GGA-PBE gives Sr6InSbO2 in #225 an energy of formation of -1.5 eV per atom. r²SCAN+U gives MgCrF6 in #148 a bulk modulus of 28 GPa. GGA-PBEsol gives Li2BaPbF6 in #146 a volume of 12 Å³ per atom. HSE predicts that RbGaCr2O8 in #12 has a theoretical band gap of 3.8 eV. In experiments on CsF (Fm-3m), the volume is 27.11 Å³/atom (diffraction). r²SCAN0 predicts that rock-salt cesium fluoride has a volume of 27 Å³ per atom. HSE predicts that LaTiAsO6 in #149 has a theoretical least direct gap of 4.47 eV. r²SCAN gives YAgGe in #189 a net moment of 0.0 μB per atom. GGA-PBE gives RbNb3O6 in P-62m a density of 4.59 g/cm³, an energy above competing phases of 37 meV/atom, a cohesive energy of 6.44 eV/atom and a states at Fermi level of 0.34 per eV per atom.